Calculations on Ga$_5$H$_9$ (I4mm) (at a pressure of 0.5 GPa) with evGW0@r²SCAN yield a computed direct band gap of 4.718 eV and a median energy of optical excitations of 7.746 eV.
Calculations on La$_2$YBiO$_4$Te$_2$ (Amm2) (uniaxial strain ε = -2% along [010]) with Hartree-Fock yield a computed direct band gap of 7.347 eV.
Calculations on Sn$_5$Ge$_3$O$_8$ (P4mm) ((001) plane strained biaxially by +1.5%, remaining dimensions unchanged) with HSE06@PBE yield a computed direct band gap of 1.288 eV.
Calculations on C$_2$H$_3$N (P2$_1$/c) (at a pressure of 1.5 GPa) with rVV10 yield a computed direct band gap of 6.303 eV.
Calculations on Sc$_2$Bi$_2$Sb$_2$Te$_9$ (Cm) (at a pressure of 2 GPa) with optPBE-vdW yield a computed direct band gap of 0.591 eV.
Calculations on Si$_2$HCl$_5$ (P2$_1$/c) with r²SCAN+D3(BJ) yield a computed direct band gap of 5.294 eV.
With PBEsol, we obtain for AlSiO3 (P-31m) (+0.5% biaxial strain in the (0001) plane) a computed direct band gap of 5.225 eV.
Calculations on Pb2ZrSnO6 (Pm) (+1.5% biaxial strain in the (001) plane, other dimensions held) with PBEsol yield a computed direct band gap of 2.366 eV.
With PBEsol, we obtain for NaBiTi$_2$O$_6$ (R3) ((0001) in-plane biaxial strain of -2.4%) a computed direct band gap of 2.805 eV. When unstrained NaBiTi2O6 (alloy, R3c) is measured, the band gap is 3.26 eV (diffuse reflectance).
Calculations on LiCdInSe3 (Cm) (+2% biaxial strain in the (010) plane) with PBEsol+D3(BJ) yield a computed direct band gap of 0.978 eV.
Calculations on rutile SnO$_2$ (P4$_2$/mnm) ([110]–[001] shear strain: +2.25%) with DD-r²SCANH yield a computed direct band gap of 3.841 eV. Experiment gives unstrained SnO2 (P42/mnm) a band gap of 3.6 eV (300 K, optical).
Calculations on Bi$_2$CN$_2$O$_2$ (P$\bar{3}$m1) (in the Y$_2$CN$_2$O$_2$ lattice) with HSE06 yield a computed direct band gap of 3.486 eV.
With rVV10, we obtain for C$_7$H$_7$BrN$_2$O (P$\bar{1}$) a computed direct band gap of 2.267 eV.
With rVV10, we obtain for C$_9$H$_7$As$_3$ (P$\bar{1}$) a computed direct band gap of 0.734 eV.
With rSCAN, we obtain for PbSe$_2$ (Pbcn) a computed direct band gap of 0.456 eV.
Calculations on Mg$_2$PbSnSe$_4$ (P2/m) (in the Mg$_2$PbSnS$_4$ lattice) with M06-SX yield a computed direct band gap of 0.806 eV.